Computed values

r2SCANh gives orthorhombic In2AlN3 (space group Cmc21) a mean atomic volume of 13.5 Å³ per atom.
PBEsol predicts that WMo2Tc3Al (space group P4/mmm) has a mean atomic volume of 14.6 Å³ per atom.
r2SCAN+rVV10 gives monoclinic Pb4MgSeS4 (space group C2/m) a mean atomic volume of 25.1 Å³ per atom.
r2SCAN+U predicts that orthorhombic NiGeO3 (space group Pbca) has a mean atomic volume of 11.1 Å³ per atom.
HSE06 predicts that tetragonal PdPtSe2 (space group P42/m) has a mean atomic volume of 19.7 Å³ per atom.
r2SCAN gives tetragonal Pd5TlAs (space group P4/mmm) a mean atomic volume of 16.5 Å³ per atom.
r2SCAN+rVV10 gives AgInTeSe (space group Pna21) a mean atomic volume of 30.4 Å³ per atom.
r2SCAN+U predicts that monoclinic MgRh2TiO6 (space group Pc) has a mean atomic volume of 10.0 Å³ per atom.
r2SCAN gives hexagonal ordered ZnSe0.25S0.75 (space group P63mc) a mean atomic volume of 20.4 Å³ per atom.
r2SCAN gives rhombohedral Na2Ga11O17 (space group R-3m) a mean atomic volume of 11.6 Å³ per atom.
optB86b-vdW gives trigonal LaBi2Te4I (space group P3m1) a mean atomic volume of 37.5 Å³ per atom.
PBEsol predicts that Mg3Ta3Pd4 (space group P4/mmm) has a mean atomic volume of 16.2 Å³ per atom.
PBEsol gives orthorhombic LiLa2O3 (space group Immm) a mean atomic volume of 14.0 Å³ per atom.
r2SCAN gives rhombohedral AgZn3 (space group R-3m) a mean atomic volume of 15.0 Å³ per atom.
r2SCAN gives orthorhombic YTaNb2O6 (space group Cmcm) a mean atomic volume of 12.7 Å³ per atom.
r2SCAN predicts that rhombohedral ordered RuGe0.75Si0.25 (space group R3) has a mean atomic volume of 14.0 Å³ per atom.
HSE06 gives monoclinic NaZnInMoN4 (space group Pc) a mean atomic volume of 14.0 Å³ per atom.
r2SCAN+rVV10 gives monoclinic NdHf3S6 (space group C2/m) a mean atomic volume of 22.2 Å³ per atom.
r2SCANh predicts that tetragonal zircon bismuth vanadium tetraoxide (space group I41/amd) has a mean atomic volume of 14.2 Å³ per atom. Experiment gives it a volume of 14.63 Å³/atom (diffraction).
r2SCAN+rVV10 gives monoclinic Sr4Ca2Cd3Sb6 (space group Pm) a mean atomic volume of 31.4 Å³ per atom.
PBEsol predicts that TaIr (space group P4/mmm) has a mean atomic volume of 15.6 Å³ per atom. Measurements on TaIr (Pmma) find a volume of 15.47 Å³/atom (diffraction).
vdW-DF-cx predicts that trigonal Nb2NiSe6 (space group P-3m1) has a mean atomic volume of 19.9 Å³ per atom.
r2SCAN gives orthorhombic PdSn (space group Pnma) a mean atomic volume of 19.5 Å³ per atom. Experimentally, it has a volume of 18.74 Å³/atom (diffraction).
BEEF-vdW gives tetragonal BaOs4B4 (space group P42/n) a mean atomic volume of 13.5 Å³ per atom.